Simulation summary

vdW-DF3-opt2 gives La2O2Te (space group I4/mmm, no. 139) a V/N of 21.9 A^3/atom. When it is measured, the volume is 22.13 Å³/atom (diffraction). r2SCAN+D4 predicts that Ni3Sn-type Mg3Cd has an enthalpy of formation of -0.07 eV atom⁻¹. Experimentally, it has a formation enthalpy of -22.6 kJ/mol for Mg3Cd (298 K). LAK gives SmBiW2O9 (space group Pnma, no. 62) an a-axis length of 32.541 Å, a length of lattice vector b of 5.705 Å and a cell length c of 4.074 Å. Experiment gives SmBiW2O9 (Pnma) a = 32.38, b = 5.664, c = 3.996 Å (293 K, diffraction, on the paper's own axes). BLYP gives Sb5O7I (space group P21/c, no. 14) (remark: it relaxed far from the starting structure) a theoretical band-gap energy of 2.46 eV. Measurements on it find an optical gap of 3.3 eV (2MC, single crystal, 298 K, optical absorption edge). MACE-MPA-0 (a learned potential that was trained on PBE), at its own relaxed structure and not DFT's gives FeB-type ThSi an enthalpy of formation of -0.71 eV atom⁻¹. As measured, ThSi (Pnma) has a formation enthalpy of -126 kJ/mol (298 K). revTPSS gives Ni2Mo3O8 (space group P63mc, no. 186) a V/N of 10.9 A^3/atom. r2SCAN+D3 predicts that ferrosilite (FeSiO3) (space group Pbca, no. 61) (remark: D3 may have made this false) has a theoretical smallest direct gap of 1.00 eV. PBEsol, at 300 K with vibrations, on the crystal relaxed again in that gives wulfenite (PbMoO4) (space group I41/a) a V/N of 15.0 A^3/atom. Measurements on it find a volume of 14.88 Å³/atom (diffraction). r2SCAN0 gives AgBiP2S6 (space group P-1, no. 2) an enthalpy of formation of -0.37 eV atom⁻¹. BLYP predicts that Fe2(SeO3)3 (space group P63/m, no. 176) has an a-axis length of 8.322 Å and a cell length c of 7.601 Å. Measurements on it find a = 7.872, c = 7.326 Å (single crystal, single-crystal X-ray diffraction). PBE+D3 gives Eu3Sb4S9 (space group Pnma, no. 62) a spin magnetic moment μ_S on the europium atom of 6.70 μ_B. PBE+U predicts that perovskite YFeO3 has an ε_inf of 6.28. AM05 gives cubic Rb2TeBr6 an a-axis length of 11.020 Å. In the lab, it shows a = 10.713 Å (X-ray diffraction). LAK gives CoCO3 (space group R-3c, no. 167) a V/N of 9.5 A^3/atom. In experiments on CoCO3 (R-3c), the volume is 9.39 Å³/atom (diffraction). revPBE gives chalcopyrite CdGeP2 an enthalpy of formation of -0.12 eV atom⁻¹. Experiment gives it a formation enthalpy of -97.2 kJ/mol. r2SCAN0 predicts that inverse Heusler Fe2CoSi (space group F-43m, no. 216) has an enthalpy of formation of -0.21 eV atom⁻¹. r2SCANh gives AlSb (space group F-43m) an ω_TO(Γ) of 318 cm⁻¹. When it is measured, the zone-centre TO phonon is 318.7 cm⁻¹ (cubic, 298 K, Raman scattering). r2SCAN gives perovskite KTaO3 (structure relaxed with r2SCAN+D4) (remark: of the electrons alone, at long wavelengths) a refractive index of 2.21 and a birefringence Δn of 0.000. Experiment gives KTaO3 (Pm-3m) a refractive index of 2.24 (cubic, single crystal, at 623 nm). PBE+D3 gives cubic perovskite KMgF3 (remark: the highest polar mode's) an ω_TO(Γ) of 451 cm⁻¹. MS2 gives RbBi2 (space group Fd-3m, no. 227) an a-axis length of 9.494 Å. In experiments on it, a = 9.609 Å (C15). G0W0 from r2SCAN, plus r2SCAN's shift by spin-orbit coupling predicts that orthorhombic ZnAs (geometry optimized with r2SCAN) has a theoretical band-gap energy of 0.88 eV. As measured, ZnAs (Pbca) has a band gap of 0.9 eV (diffuse reflectance). HSE06 predicts that LaAu (space group Pnma, no. 62) has a V/N of 27.8 A^3/atom. HSE06 gives Ni3Ti-type ZrPd3 an enthalpy of formation of -0.97 eV atom⁻¹. As measured, it has a formation enthalpy of -338 kJ/mol. HSE06 gives AlH3 (space group R-3c) a V/N of 8.2 A^3/atom. Measurements on AlH3 (Pnnm) find a volume of 9.52 Å³/atom (293 K, diffraction).